{"compound": "ThReBN", "space_group": "P4/nmm", "method": "r2SCAN meta-GGA", "remark": "the magnetic order is undecided", "maximum on-site magnetic moment [Bohr magnetons]": 0.24, "magnetization [T]": 0.08, "magnitude of the spin polarisation of the Fermi-level density of states [%]": 8, "energetic preference for ferromagnetism over the lowest-lying alternative ordering [meV per magnetic atom]": -1}
{"compound": "NiCoTi2O6", "space_group": "R3, No. 146", "method": "r2SCAN+U", "maximum on-site magnetic moment [Bohr magnetons]": 2.58, "magnetization [T]": 0.00, "energetic preference for ferromagnetism over the lowest-lying alternative ordering [meV per magnetic atom]": -3}
{"compound": "Ni3MnO4", "space_group": "C2/m, No. 12", "method": "r2SCAN+U", "maximum on-site magnetic moment [Bohr magnetons]": 4.18, "magnetization [T]": 0.00, "energetic preference for ferromagnetism over the lowest-lying alternative ordering [meV per magnetic atom]": -97}
{"compound": "B2 CoAl", "space_group": "Pm-3m", "method": "r2SCAN meta-GGA", "maximum on-site magnetic moment [Bohr magnetons]": 0.59, "magnetization [T]": 0.00, "magnitude of the spin polarisation of the Fermi-level density of states [%]": 0.0, "energetic preference for ferromagnetism over the lowest-lying alternative ordering [meV per magnetic atom]": -21}
{"compound": "FeCoAs", "space_group": "P-62m, No. 189", "method": "r2SCAN meta-GGA", "maximum on-site magnetic moment [Bohr magnetons]": 2.81, "magnetization [T]": 0.00, "magnitude of the spin polarisation of the Fermi-level density of states [%]": 0.0, "energetic preference for ferromagnetism over the lowest-lying alternative ordering [meV per magnetic atom]": -7}
{"compound": "shandite-type Ni3Tl2S2", "method": "r2SCAN meta-GGA", "remark": "the magnetic order is undecided", "maximum on-site magnetic moment [Bohr magnetons]": 0.13, "magnetization [T]": 0.04, "magnitude of the spin polarisation of the Fermi-level density of states [%]": 2, "energetic preference for ferromagnetism over the lowest-lying alternative ordering [meV per magnetic atom]": 1}
{"compound": "Th2GeON", "space_group": "P3m1", "method": "r2SCAN meta-GGA", "remark": "the magnetic order is undecided", "maximum on-site magnetic moment [Bohr magnetons]": 0.12, "magnetization [T]": 0.03, "magnitude of the spin polarisation of the Fermi-level density of states [%]": 9, "energetic preference for ferromagnetism over the lowest-lying alternative ordering [meV per magnetic atom]": 2.8}
{"compound": "Ho3MgC", "space_group": "Pm-3m, No. 221", "method": "r2SCAN meta-GGA", "remark": "4f moments left out", "maximum on-site magnetic moment [Bohr magnetons]": 0.23, "magnetization [T]": 0.11, "magnitude of the spin polarisation of the Fermi-level density of states [%]": 46, "energetic preference for ferromagnetism over the lowest-lying alternative ordering [meV per magnetic atom]": 70}
{"compound": "Ba5Ga", "space_group": "P4/mmm, No. 123", "method": "r2SCAN meta-GGA", "maximum on-site magnetic moment [Bohr magnetons]": 0.23, "magnetization [T]": 0.00, "magnitude of the spin polarisation of the Fermi-level density of states [%]": 37, "energetic preference for ferromagnetism over the lowest-lying alternative ordering [meV per magnetic atom]": 96.5}
{"compound": "ScRu2In", "space_group": "Fm-3m, No. 225", "method": "r2SCAN meta-GGA", "remark": "the magnetic order is undecided", "maximum on-site magnetic moment [Bohr magnetons]": 0.19, "magnetization [T]": 0.07, "magnitude of the spin polarisation of the Fermi-level density of states [%]": 19, "energetic preference for ferromagnetism over the lowest-lying alternative ordering [meV per magnetic atom]": 0.9}
{"compound": "FGaT (Fe3GaTe2)", "space_group": "P6_3/mmc, No. 194", "experiment": "ordered moment 1.76 μB (for Fe, 2 K, saturation magnetisation), saturation moment per atom 0.8039 μB (hexagonal layered, 2 K, SQUID magnetometry)", "method": "r2SCAN+rVV10", "remark": "the magnetic order is undecided", "maximum on-site magnetic moment [Bohr magnetons]": 2.80, "magnetization [T]": 0.71, "magnitude of the spin polarisation of the Fermi-level density of states [%]": 16, "energetic preference for ferromagnetism over the lowest-lying alternative ordering [meV per magnetic atom]": 3}
{"compound": "Li3IrPd", "space_group": "R-3m", "method": "r2SCAN meta-GGA", "maximum on-site magnetic moment [Bohr magnetons]": 0.57, "magnetization [T]": 0.00, "magnitude of the spin polarisation of the Fermi-level density of states [%]": 0.0, "energetic preference for ferromagnetism over the lowest-lying alternative ordering [meV per magnetic atom]": -9}
{"compound": "CsCrF6", "space_group": "R-3, No. 148", "method": "r2SCAN+rVV10", "remark": "the magnetic order is undecided", "maximum on-site magnetic moment [Bohr magnetons]": 0.85, "magnetization [T]": 0.09, "energetic preference for ferromagnetism over the lowest-lying alternative ordering [meV per magnetic atom]": 0.0}
{"compound": "Sr2CaCu2", "space_group": "R-3m, No. 166", "method": "r2SCAN+rVV10", "remark": "the magnetic order is undecided", "maximum on-site magnetic moment [Bohr magnetons]": 0.06, "magnetization [T]": 0.01, "magnitude of the spin polarisation of the Fermi-level density of states [%]": 0.0}
{"compound": "Th3CoAl3Si2", "space_group": "P-62m", "method": "r2SCAN meta-GGA", "maximum on-site magnetic moment [Bohr magnetons]": 0.97, "magnetization [T]": 0.06, "magnitude of the spin polarisation of the Fermi-level density of states [%]": 14, "energetic preference for ferromagnetism over the lowest-lying alternative ordering [meV per magnetic atom]": 6}
{"compound": "LiCrSe2", "space_group": "Pnnm, No. 58", "method": "r2SCAN meta-GGA", "remark": "the magnetic order is undecided", "maximum on-site magnetic moment [Bohr magnetons]": 2.94, "magnetization [T]": 0.49, "magnitude of the spin polarisation of the Fermi-level density of states [%]": 97, "energetic preference for ferromagnetism over the lowest-lying alternative ordering [meV per magnetic atom]": -0.1}
{"compound": "CrTe2I", "space_group": "Cmcm, No. 63", "method": "r2SCAN+rVV10", "maximum on-site magnetic moment [Bohr magnetons]": 3.11, "magnetization [T]": 0.00, "energetic preference for ferromagnetism over the lowest-lying alternative ordering [meV per magnetic atom]": -8}
{"compound": "MoSiAs2", "space_group": "I-42d, No. 122", "method": "r2SCAN meta-GGA", "maximum on-site magnetic moment [Bohr magnetons]": 1.62, "magnitude of the spin polarisation of the Fermi-level density of states [%]": 0.0}
{"compound": "ThCuSi", "space_group": "P6_3/mmc, No. 194", "method": "r2SCAN meta-GGA", "maximum on-site magnetic moment [Bohr magnetons]": 0.15, "magnetization [T]": 0.09, "magnitude of the spin polarisation of the Fermi-level density of states [%]": 51, "energetic preference for ferromagnetism over the lowest-lying alternative ordering [meV per magnetic atom]": 10}
{"compound": "bismuth nickelate (BiNiO3)", "space_group": "R3c, No. 161", "experiment": "BiNiO3 (P-1): ordered moment 1.76 μB (for Ni, 5 K, neutron powder diffraction)", "method": "r2SCAN meta-GGA", "maximum on-site magnetic moment [Bohr magnetons]": 1.41, "magnetization [T]": 0.00, "energetic preference for ferromagnetism over the lowest-lying alternative ordering [meV per magnetic atom]": -5}
{"compound": "filled skutterudite BaFe4Sb12", "method": "r2SCAN meta-GGA", "maximum on-site magnetic moment [Bohr magnetons]": 1.48, "magnetization [T]": 0.00, "magnitude of the spin polarisation of the Fermi-level density of states [%]": 0.0, "energetic preference for ferromagnetism over the lowest-lying alternative ordering [meV per magnetic atom]": -44}
{"compound": "ScCrC2", "space_group": "P6_3/mmc, No. 194", "method": "r2SCAN+rVV10", "maximum on-site magnetic moment [Bohr magnetons]": 1.17, "magnetization [T]": 0.00, "magnitude of the spin polarisation of the Fermi-level density of states [%]": 0.0, "energetic preference for ferromagnetism over the lowest-lying alternative ordering [meV per magnetic atom]": -65}
{"compound": "ZrCuAl", "space_group": "Imma, No. 74", "method": "r2SCAN meta-GGA", "maximum on-site magnetic moment [Bohr magnetons]": 0.60, "magnetization [T]": 0.25, "magnitude of the spin polarisation of the Fermi-level density of states [%]": 3, "energetic preference for ferromagnetism over the lowest-lying alternative ordering [meV per magnetic atom]": 28}
{"compound": "titanium(III) sulfide (Ti2S3)", "space_group": "R3m, No. 160", "method": "vdW-DF3-opt2", "remark": "the magnetic order is undecided", "maximum on-site magnetic moment [Bohr magnetons]": 0.44, "magnetization [T]": 0.17, "magnitude of the spin polarisation of the Fermi-level density of states [%]": 46, "energetic preference for ferromagnetism over the lowest-lying alternative ordering [meV per magnetic atom]": 0.0}